beta-WB in Cmcm, +1% uniaxial strain along [001], other dimensions held
functional: r2SCAN+SOC
calculated band-gap energy: 0.00 eV
observed: unstrained WB (Cmcm): band gap = 0 eV (a metal, no gap)

vanadium(IV) selenide in P63/mmc, no. 194, same cell size and shape as VS2
functional: HSE06+D3(BJ)
DOS within ~0.2 eV of E_F: 0.102 states/eV per atom
degree of spin polarisation around E_F: -16.62 %
largest single-site spin moment (m_max): 1.000 Bohr magnetons

Be2Hg2STe3 in Pmm2, -2% biaxial strain in the (001) plane
functional: DFT (PBEsol)
remark: without LO-TO splitting
top zone-centre optical mode: 502 1/cm

Ag6As2O6SeS in R3
functional: r2SCAN meta-GGA
density: 5.949 g/cc
average nearest-neighbor distance: 1.927 Å
a: 8.808 Å
unit cell dimension c: 12.51 Å
avg. 1NN shell distance (As site): 2.381 Å

SrMgZnSi2 in I-4m2, no. 119
functional: HSE12s
B_0: 61 GPa

Hf2Ti2O in P-3m1, no. 164
functional: DFT (PBEsol)
DOS within ~0.2 eV of E_F: 0.841 states/eV per atom
Voigt–Reuss–Hill shear modulus: 58.35 GPa
VRH Young's modulus: 153.8 GPa
C11: 205.3 GPa
C12: 116.3 GPa
C13: 97.33 GPa

Ca2MgN2 in Cc, no. 9
functional: r2SCAN meta-GGA
mean atomic volume: 16.1 A^3/atom

TaPt2S3Te3 in Cm, no. 8
functional: r2SCAN+D3(BJ)+SOC
DOS within ~0.4 eV of E_F: 0.428 states/eV per atom

CsLiS in R-3m, no. 166
functional: HSE06 hybrid DFT
calculated direct band gap: 1.880 eV

Ge4TeSe3 in R3m, no. 160
functional: DFT (PBEsol)
formation energy from the elements: -0.18 eV per atom

Cu3Au2Sn in C2/m, no. 12, (010) in-plane biaxial strain of -1%
functional: DFT (PBEsol)
remark: without LO-TO splitting
top zone-centre optical mode: 195 1/cm

Nb2Cr3Mo in R-3m, no. 166, (0001) in-plane biaxial strain of -0.5%
functional: r2SCAN meta-GGA
a: 4.936 Å
unit cell dimension c: 12.43 Å
density: 8.319 g/cc
average nearest-neighbor distance: 2.619 Å
shortest Nb–neighbor distance in the first coordination shell: 2.900 Å
longest Nb–X distance (X = first-shell neighbor): 3.053 Å

ScSnTe in P4/nmm, no. 129
functional: r2SCAN+SOC
mean atomic volume: 25.3 A^3/atom

Sc4InAlN6 in Amm2, no. 38
functional: r2SCAN meta-GGA
mean atomic volume: 11.2 A^3/atom

Sr2Pd2Mn2SiGe3 in C2, no. 5
functional: DFT (PBEsol)
DOS within ~0.4 eV of E_F: 0.575 states/eV per atom
degree of spin polarisation around E_F: 6.92 %
Voigt–Reuss–Hill shear modulus: 44.59 GPa
VRH Young's modulus: 113.1 GPa
highest Γ-point phonon frequency of the simulation cell: 326.7 1/cm
largest single-site spin moment (m_max): 3.063 Bohr magnetons

Ti3Ag2NiGaAl2 in Amm2
functional: SevenNet-0 (machine-learned potential)
remark: doubtful: it relaxed to a cell whose proportions differ from the given one's by over 8%
formation energy from the elements: -0.30 eV per atom